First-principles data

matlockite (PbFCl) in P4/nmm (-3% biaxial strain in the (001) plane) was studied in DFT (PBE), where its atomic volume equals 21 Å³ per atom. Measurements on unstrained PbFCl (P4/nmm) find a volume of 20.40 Å³/atom (diffraction). Within MACE-MPA-0 (machine-learned potential), Zn5STe4 in R3m is found to have a C44 of 18.11 GPa, a Poisson's ratio (Hill) of 0.307, a polycrystalline longitudinal sound velocity of 3.781 km/s, a shear sound speed (polycrystalline) of 1.995 km/s and a Θ_D (elastic) of 218.7 K. Within DFT-LDA, SnGe2SiO8 in P2 (remark: doubtful: it includes the strain energy of another functional's geometry) is found to have a formation energy from the elements of -2.2 eV atom⁻¹. Within PET-OMat-S (machine-learned potential), NiMo in P4/mmm is found to have an incompressibility of 229 GPa. Within PET-OMat-S (machine-learned potential), SrMnTiSe4 in Imma (under biaxial strain of +3% in the (001) plane) is found to have an atomic volume of 27 Å³ per atom. Within revPBE, zinc-blende SiGe is found to have an atomic volume of 22 Å³ per atom. Within GW (G₀W₀@PBE), Y2ScAlO6 in P-6m2 (at 6 GPa) is found to have a calculated band-gap energy of 5.5 eV. FeNi2O3 in P-3m1 (under biaxial strain of -0.8% in the (10-10) plane) was studied in DFT (PBEsol) (remark: not the ground state), where its lattice constant c equals 7.210 angstrom, its D_calc equals 6.785 g cm⁻³, its mean distance to the closest neighbouring atom equals 2.070 angstrom, its shortest O nearest-neighbour distance equals 2.051 angstrom, its d_max from O to its first coordination shell equals 2.117 angstrom and its ε_zz (z normal to the (10-10) plane) equals 1.197 %. Within PET-OMAD-S (machine-learned potential), AgCuCl2 in P3m1 (at 4 GPa) (remark: without LO-TO splitting) is found to have a top zone-centre optical mode of 327 cm-1. Within DFT-LDA, Sn2S3Se in Imm2 is found to have an effective mass of electrons of 0.39 m_e. Within r2SCAN meta-GGA, YGa3 in Pm-3m is found to have a Poisson's ratio (Hill) of 0.263, a polycrystalline longitudinal sound velocity of 4.523 km/s, a shear sound speed (polycrystalline) of 2.566 km/s and a Θ_D (elastic) of 317.4 K. Within DFT (PBE), Rb2Hf2O5 in P4/mmm is found to have a calculated lowest direct bandgap of 1.976 eV. GaAl2PAs2 in P3m1 (under biaxial strain of +2.25% in the (0001) plane) was studied in DFT (PBE), where its lowest Γ-point phonon frequency excluding acoustic modes (imaginary reported as negative) equals 68.40 cm-1. Within DFT (PBE), In2Ga2As3F3 in R3 (remark: doubtful: it includes the strain energy of another functional's geometry) is found to have a formation energy from the elements of -0.9 eV atom⁻¹. Within DFT (PBE), Sc2Ti5Ni21 in P-3m1 is found to have a largest atomic spin magnetic moment of 0.000 μ_B. In2GaAlO6 in Cm (uniaxially strained by -3% along [010]) was studied in DFT (PBE), where its effective mass of electrons equals 0.22 m_e.